Calculated properties

MEAM (force field) gives intermetallic MnCo2 [P-3m1] a mean atomic volume of 11.4 Å3/atom.

DFT-r2SCAN predicts that the (100) surface of Al2NP [P-4m2] (5.3 Å film) has a theoretical Eg (direct) of 1.242 eV.

DFT-PBEsol gives C1 Hf2 N1(10-10) [P-3m1] (10.9 Å thick) an electronic DOS in a window of about ±0.2 eV centered on the Fermi energy of 0.487 states/eV per atom.

DFT (LDA) gives intermetallic Fe2Ni3 [R-3m] an electronic DOS in a window of about ±0.4 eV centered on the Fermi energy of 1.315 states/eV per atom, a spin polarization near EF of -43.32 % and a max. atomic spin moment ms of 2.489 Bohr magnetons.

optB88-vdW predicts that the niobium arsenide NbAs [I41md] (remark: doubtful: it includes the strain energy of another functional's geometry) has an E_form of -0.58 eV/atom.

PET-OMat-S (machine-learned potential) gives a (11-20)-oriented surface of titanium arsenide TiAs [P63/mmc] (5.5 Å thick) a surface energy γ of 1.33 J/m2.

RPBE gives a two-dimensional crystal of orthorhombic GeSe (thickness of 4 layers) a theoretical VBM–CBM gap of 0.98 eV. Experiment gives GeSe (Pnma) a band gap of 1.26 eV (nanostructure, 4 layers, diffuse reflectance).

DFT-r2SCAN gives zirconium incorporated on the hafnium sublattice (Zr_Hf) in C15 HfFe2 [Fd-3m] (25% Zr doping) an electronic DOS in a window of about ±0.4 eV centered on the Fermi energy of 0.488 states/eV per atom, a spin polarization near EF of 0.48 %, a total magnetization of the cell of 14.26 Bohr magnetons and a max. atomic spin moment ms of 2.400 Bohr magnetons.